Computed values

crystal & symmetry & system & method & remark & result & measured \\
\hline
ordered PbS$_{0.75}$Se$_{0.25}$ & Cmmm & +3% equibiaxial strain in (001), other strain components zero & PBE & - & calculated smallest direct gap 0.587 eV & - \\
PdNb$_2$Te$_6$ & - & free-standing 2D crystal, in-plane strain: -1.5%, biaxial & rev-vdW-DF2 & - & workfunction 4.72 eV & - \\
MoSeTe & P$\bar{6}$m2 & (0001) in-plane biaxial strain of -0.75% & PBE & - & calculated smallest direct gap 0.750 eV & - \\
rocksalt potassium hydride & - & - & r2SCAN & without LO-TO splitting & highest-frequency Γ mode without LO–TO splitting 487 cm⁻¹ & - \\
PdAgCuIn & P3m1 & - & r2SCAN & doubtful: it includes the strain energy of another functional's geometry & formation energy from the elements -0.02 eV/atom & - \\
MnZnTe2 & Cm & +1.5% biaxial strain in the (010) plane, other dimensions held & LDA & - & net spin moment 0.00 Bohr magnetons per atom & - \\
AlB2-type hafnium diboride & - & - & PBE+U & - & atomic volume 9.9 Å³/atom & volume = 9.90 Å³/atom (diffraction) \\
ordered MgS$_{0.5}$Te$_{0.5}$ & P3m1 & (11$\bar{2}$0) in-plane biaxial strain of +2% & PBEsol & - & lattice constant a 4.322 Å; unit-cell edge length c 7.074 Å; crystal density 3.083 g/cm³; mean nearest-neighbour distance 2.548 Å; smallest first-neighbour distance of tellurium 2.728 Å; maximum first-shell bond length around tellurium 2.820 Å & - \\
HfSnS4 & C2/m & - & rev-vdW-DF2 & - & atomic volume 22.7 Å³/atom & - \\
Fe$_2$Co$_3$Ni$_3$ & Fmmm & - & PBEsol & - & atomic volume 10.6 Å³/atom & - \\
BiAlO$_3$ & R3m & - & PET-OMat-S (machine-learned potential) & - & atomic volume 11.5 Å³/atom & - \\
InGa3N2As2 & Pm & +0.75% biaxial strain in the (001) plane & WC & - & DOS near E$_F$ (about ±0.2 eV) 0.108 states/eV per atom; E$_{strained}$ − E$_{unstrained}$ 1.091 meV per atom; average of the two in-plane principal stresses (tension taken as positive) 1.279 GPa & - \\
AlScO$_3$ & P3m1 & - & LDA & doubtful & direction-averaged hole mass m$_h$ (harmonic mean) 9.238 m_e & - \\
α-molybdenum monoboride & - & - & LDA & - & lattice constant a 3.090 Å; unit-cell edge length c 16.82 Å; crystal density 8.830 g/cm³; mean nearest-neighbour distance 2.073 Å; smallest first-neighbour distance of boron 1.850 Å; maximum first-shell bond length around boron 1.850 Å & a = 3.105 Å (MoB type, tetragonal), density = 8.77 g/cm³ (α, tetragonal) \\
baddeleyite-type TiO2 & P21/c & - & LDA & - & atomic volume 9.3 Å³/atom & volume = 8.68 Å³/atom (diffraction) \\
Ba3ZnMnO6 & R-3c & - & PBE+U & - & lattice constant a 10.20 Å; unit-cell edge length c 11.26 Å & - \\
zinc tin nitride (ZnSnN$_2$) & R3m & - & PET-MAD-S 1.6+D3(BJ) (machine-learned potential) & - & formation energy from the elements -0.06 eV/atom & - \\
ordered Sr$_{0.5}$Ca$_{0.5}$HfO$_3$ & P4/mmm & at a pressure of 3 GPa & PBEsol & - & atomic volume 13.3 Å³/atom & - \\
Na4SeSO8 & F222 & - & PBEsol & - & calculated smallest direct gap 3.810 eV & - \\
Ta2Co & I4/mcm & -1% biaxial strain in the (001) plane & SevenNet-l3i5 (machine-learned potential) & - & atomic volume 15.5 Å³/atom & unstrained Ta2Co (I4/mcm): volume = 15.49 Å³/atom (diffraction) \\
ordered WS$_{0.75}$Se$_{1.25}$ & P3m1 & ordered, space group P3m1, 25% unlike pairs & GFN1-xTB (tight binding) & - & total energy minus that of the P3m1 configuration in which 30% of pairs are unlike -4.072 meV per atom & - \\
ZnAlGaSe$_4$ & I$\bar{4}$ & - & r2SCAN & - & formation energy from the elements -0.88 eV/atom & - \\
InAlAsBi & R3m & - & WC & - & atomic volume 29.9 Å³/atom & - \\
Nb2Cd3Bi4 & P-43m & - & MACE-MPA-0 (machine-learned potential) & - & modulus of rigidity (Hill average) 8.06 GPa; modulus of elasticity (Hill average) 22.89 GPa; elastic stiffness coefficient c$_{11}$ 56.55 GPa; elastic stiffness coefficient c$_{12}$ 42.54 GPa; elastic stiffness coefficient c$_{44}$ 8.86 GPa; Poisson's ratio ν$_H$ in the Hill approximation 0.419 & - \\
SnSi$_3$CGe$_3$ & Cm & - & PBE & - & lattice constant a 12.74 Å; unit cell dimension b 3.789 Å; unit-cell edge length c 6.787 Å; crystal density 4.456 g/cm³; mean nearest-neighbour distance 2.219 Å; lattice parameter β (conventional cell) 100.0 deg & - \\
Zr$_4$C$_3$N & Pm$\bar{3}$m & in the unit cell of Ti$_4$C$_3$N & r2SCAN & - & DOS near E$_F$ (about ±0.2 eV) 0.167 states/eV per atom; modulus of rigidity (Hill average) 295.0 GPa; modulus of elasticity (Hill average) 759.2 GPa; elastic stiffness coefficient c$_{11}$ 1271 GPa; elastic stiffness coefficient c$_{12}$ 254.2 GPa; elastic stiffness coefficient c$_{44}$ 201.6 GPa & - \\
ordered HfSnS$_{2.5}$Se$_{1.5}$ & Pm & - & rev-vdW-DF2 & - & formation energy from the elements -0.96 eV/atom & - \\
HfZr2TiSi4 & Pm & +3% biaxial strain in the (001) plane & WC & - & calculated energy band gap 0.00 eV & - \\
TiSn$_2$GeO$_8$ & P$\bar{1}$ & - & rigid-ion Morse (force field) & - & atomic volume 10.9 Å³/atom & - \\
ordered PdNiGe$_{0.5}$Si$_{1.5}$ & Pm & (001) in-plane biaxial strain of +0.75% & PBEsol & - & maximum first-shell bond length around germanium 2.524 Å; lattice strain perpendicular to the (001) planes -0.835 % & - \\
delta-Al$_3$Ni$_2$ & - & +1.6% strain along the [0001] axis, no transverse cell relaxation & PW91 & - & DOS near E$_F$ (about ±0.2 eV) 0.269 states/eV per atom & - \\
As4Se3S3 & - & sheet, +4% uniaxial strain along a shortest lattice vector & PBEsol & - & conduction-band effective mass 0.92 m_e & - \\